Simulation summary

At the MACE-MPA-0 (machine-learned potential) level, HgZn3Se2Te2 (space group R3m) (-1% uniaxial strain along [1-100]) (remark: without LO-TO splitting) shows a highest-frequency Γ mode without LO–TO splitting of 203 1/cm. At the HSE level, aluminum monoxycarbide (space group P-4m2) shows a calculated smallest valence-to-conduction band gap at the same k-point of 2.341 eV. At the GAM level, Ga5AlN6 (space group R3) shows a directionally averaged hole effective mass (harmonic mean) of 0.468 m_0. According to MACE-MPA-0+D3(BJ) (machine-learned potential), PtK2Sb2 (space group Cmcm) has a B0 of 25 GPa. At the GGA-PBEsol level, KFr2AsH2F4 (space group I4/mmm) shows an electron effective mass of 0.74 m_0. At the HISS level, Zr3Te2Se (space group R32) shows a transverse acoustic velocity vT in polycrystalline form of 3.081 km/s and a Debye temperature ΘD from the average sound velocity of 361.2 K. At the GGA-PBEsol level, Ga2InBSb4 (space group Pm) (remark: without LO-TO splitting) shows a highest-frequency Γ mode without LO–TO splitting of 484 1/cm. According to r²SCAN, In2ScAlN4 (space group P2/m) has an average distance from the Al site to its 6 nearest neighbors of 2.146 Å. According to GGA-PBEsol, TiTlAuAg2O4 (space group P-42m) (remark: doubtful: the gap is so narrow that the bands may be inverted) has an electron effective mass of 0.64 m_0. At the r²SCAN level, MgCa2Ba (space group P4/mmm) shows a calculated E_gap of 0.00 eV. According to OFR2, Ga4Zr3LuLa2 (space group C222) has a density of states within about 0.4 eV of the Fermi energy of 1.049 states/eV per atom. When Cd (P63/mmc) is measured, the volume is 21.59 Å³/atom (diffraction). According to PET-MAD-S 1.6 (machine-learned potential), hcp cadmium metal (remark: doubtful: it relaxed to a cell whose proportions differ from the given one's by over 8%) has a V/N of 22.3 Å³ per atom. According to GGA-PBEsol, IrCrTe (space group Cmcm) (shear strain of +2.4% between the [010] and [001] directions) has a calculated E_gap of 0.00 eV. Experiment gives NiAl (CsCl structure, Pm-3m) a band gap of 0 eV (metallic, no gap). At the PBEsol+DMFT level, nickel monoaluminide (space group P6/mmm) shows a calculated E_gap of 0.00 eV. According to LAK, LaCuAl6 (space group P4/mmm) has a density of states within about 0.2 eV of the Fermi energy of 0.225 states/eV per atom. At the r²SCAN level, Lu2BiPO6 (space group R3m) shows a lowest optical-branch frequency at the BZ center (negative for an imaginary mode) of 56.64 1/cm, an average ε∞ of 3.602, a long-wavelength index of refraction (isotropic average) of 1.898 and a birefringence Δn (ne − no) of -0.030. At the r²SCAN level, tricopper silicide (space group Pm-3m) (lattice fixed to that of Ni3Si) shows a mean nearest-neighbour distance of 2.450 Å and an average distance from the Cu site to its 12 nearest neighbors of 2.450 Å. At the HSE level, Ba4LiZn (space group P4/mmm) (remark: without LO-TO splitting) shows a highest-frequency Γ mode without LO–TO splitting of 225 1/cm. At the HSE level, Sr2ZnTe2F2 (space group P-4m2) (+3.6% biaxial strain in the (100) plane) shows a calculated smallest valence-to-conduction band gap at the same k-point of 2.104 eV. At the DFT-LDA level, ZnPtSr2N (space group P4/mmm) shows a density of states within about 0.2 eV of the Fermi energy of 0.601 states/eV per atom. At the PET-OMat-S (machine-learned potential) level, SnB (space group R3m) shows a V/N of 17.2 Å³ per atom. According to PET-OMat-S (machine-learned potential), thallium(I) hexafluorophosphate (space group R-3m) (biaxially strained by +0.8% in the (0001) plane) has a ΔE vs. the undeformed cell of 0.174 meV/atom and an average of the two in-plane principal stresses (tension taken as positive) of 0.213 GPa. At the r2SCAN+D3(BJ) level, AsSeCl (space group P21/m) shows a V/N of 24.6 Å³ per atom. Experimentally, Rh (Fm-3m) has a resistivity of 4.5 μΩ cm (electrical conductivity), a resistivity of 4.5 μΩ cm (293 K, wrought metal) and an electron–phonon coupling constant of 0.27 (empirical, from tunnelling, Tc and specific heat). At the GGA-PBEsol level, hcp rhodium metal shows a phonon resistivity ρph perpendicular to c at T = 300 K of 9.313 μΩ-cm, a phonon resistivity ρph parallel to c at T = 300 K of 6.079 μΩ-cm, an electron-phonon coupling constant λ of 0.469 and an electronic mean free path ℓ at 300 K of 5.426 nm.